{"formula": "tetragonal Ge₂Hf₃(100) slab", "sg": "P4/mbm, no. 127", "case": "3.5 Å film", "xc": "r2SCAN meta-GGA", "WF [eV]": 3.95}
{"formula": "AlBMo MAB phase", "sg": "Cmcm, no. 63", "case": "neutral aluminum antisite on the boron site, 30-atom cell", "xc": "r2SCAN meta-GGA", "maximum displacement of a host atom from its unrelaxed position [Å]": 0.176}
{"formula": "BiSb₃Se₆", "case": "neutral bismuth antisite on the antimony site (site 1 of 3) in a sheet, 20-atom cell", "xc": "r2SCAN meta-GGA", "theoretical largest eigenvalue gap in the neighborhood of the Fermi level [eV]": 0.900, "theoretical HOMO-LUMO energy gap ΔEHL [eV]": 0.900}
{"formula": "orthorhombic HfPtS₂Se₂(110) slab", "sg": "Imm2, no. 44", "case": "15.8 Å film", "xc": "RPBE", "EA [eV]": 5.29}
{"formula": "Na3AsSe4", "sg": "P-421c", "case": "(100) surface, 14.8 Å film", "xc": "PET-MAD-S 1.6+D3(BJ) (machine-learned potential)", "surface energy γ [J/m^2]": 0.41}
{"formula": "tetragonal N₅Sc₃Y₂(110) slab", "sg": "I4/mmm, no. 139", "case": "4.7 Å film", "xc": "r²SCAN+D3(BJ)-ATM", "EA [eV]": 2.26}
{"formula": "monoclinic CaH₄Mg(100) slab", "sg": "P2₁/m, no. 11", "case": "17.3 Å film", "xc": "DFT-LDA", "EA [eV]": 3.24}
{"formula": "tetragonal Al₄Co₂NiPt", "sg": "P4/mmm, no. 123", "xc": "DFT (PBEsol)", "remark": "without LO-TO splitting", "maximum zone-center phonon frequency (no LO-TO splitting) [cm^-1]": 388}
{"formula": "Pb₂SSe", "case": "freestanding sheet", "xc": "DFT (PBEsol)", "EA [eV]": 3.13}
{"formula": "tetragonal GeSiW", "sg": "I4mm, no. 107", "xc": "DFT (PBEsol)", "formation energy from the elements [eV per atom]": -0.22}
{"formula": "rhombohedral InN₂Sc", "sg": "R3̄m, no. 166", "xc": "DFT (PBE)", "volume [Å^3/atom]": 12.2}
{"formula": "gamma-GaSe", "sg": "R3m, no. 160", "case": "freestanding sheet, 3 layers", "xc": "HSE06@PBE", "theoretical band gap [eV]": 1.95, "experiment": "GaSe (R3m): band gap 3.0 eV (film, doped, 2 layers, 77 K, Scanning tunnelling spectroscopy)"}
{"formula": "CdO", "sg": "P42/mnm", "case": "(001) surface, 7.2 Å film", "xc": "r2SCAN meta-GGA", "surface energy γ [J/m^2]": 1.06, "experiment": "CdO (Fm-3m): mean surface energy 0.5 J/m² (rough surface enthalpy from heat of dissolution of powder, heat of solution calorimetry)"}
{"formula": "LaFeSi", "sg": "P4/nmm", "case": "(100) surface, 4.0 Å film", "xc": "revPBE", "remark": "doubtful", "WF [eV]": 2.91, "experiment": "LaFeSi (P4/nmm): work function 3.2 eV (powder)"}
{"formula": "orthorhombic AsAuClLi(010) slab", "sg": "Pmmn, no. 59", "case": "14.3 Å film", "xc": "PBE+D3(BJ)", "remark": "doubtful: it includes the strain energy of another functional's geometry", "surface energy γ [J/m^2]": 0.64}
{"formula": "orthorhombic HfN₃NbZr", "sg": "Imm2, no. 44", "case": "tantalum substituting for niobium, 11.1% Ta", "xc": "DFT (PBE)", "electronic density of states near the Fermi level (within about 0.4 eV) [states/eV per atom]": 0.345}